Formula; Space group; Case; Method; Remark; Result; measured
AsGaS3Se; P1, triclinic; -; r2SCAN+D3(BJ); -; "direction-averaged optical dielectric constant 5.766; direction-averaged n(0) 2.401"; -
KCdSbBrCl5; P1; -; r²SCAN; -; average volume per atom 31.7 Å³ per atom; -
CsO6Rb; Cmmm, orthorhombic; -; HSE03; -; lowest optical-branch frequency at the BZ center (negative for an imaginary mode) 26.00 1/cm; -
CSi3; P3m1, trigonal; under 9 GPa; r²SCAN; -; calculated bandgap energy 0.00 eV; -
Co6Cu3Nb2Ta; Immm, orthorhombic; -; vdW-DF3-opt1; -; average DOS within approximately ±0.4 eV of the Fermi level 0.563 states/eV per atom; -
Nb3TiC2Sn2; P3m1; -; GGA-PBEsol; -; average volume per atom 15.3 Å³ per atom; -
GeSi4Sn5; Imm2, orthorhombic; -; LDA; -; harmonic mean of the directional hole effective masses 0.106 m₀; -
thortveitite-type indium germanate; -; -; HSE; -; average volume per atom 13.0 Å³ per atom; volume = 12.54 Å³/atom (diffraction)
Pd2Tl3; P-3m1, trigonal; -2.4% equibiaxial strain in (10-10); GGA-PBEsol; without LO-TO splitting; highest Γ-point phonon frequency 176 1/cm; -
LaNiO3; Imma, orthorhombic; -; GGA-PBEsol; -; ΔE_f -2.25 eV atom⁻¹; -
Ba3S7Ti2; I4/mmm, tetragonal; -; vdW-DF-cx; -; average DOS within approximately ±0.4 eV of the Fermi level 0.265 states/eV per atom; -
Al3GaP2Sb2; Pm, monoclinic; -; GGA-PBEsol; doubtful; m_e* 0.29 m₀; -
HfSeH2; R3m; -; optB88-vdW; without LO-TO splitting; highest Γ-point phonon frequency 1396 1/cm; -
K3NbS4; I-43m, cubic; lattice fixed to that of Tl3NbS4; HSE; -; calculated lowest direct bandgap 3.139 eV; -
BaPtCu4; P-6m2; -; PET-OMAD-S (machine-learned potential); -; "elastic stiffness c44 44.94 GPa; Poisson's ratio ν_H in the Hill approximation 0.339; longitudinal wave velocity of the polycrystalline aggregate 3.833 km/s; isotropic aggregate V_S 1.894 km/s; Debye temperature Θ_D from the average sound velocity 247.4 K"; -
Ba3Bi2OSr; Immm, orthorhombic; -; GGA-PBEsol; -; ΔE_f -1.52 eV atom⁻¹; -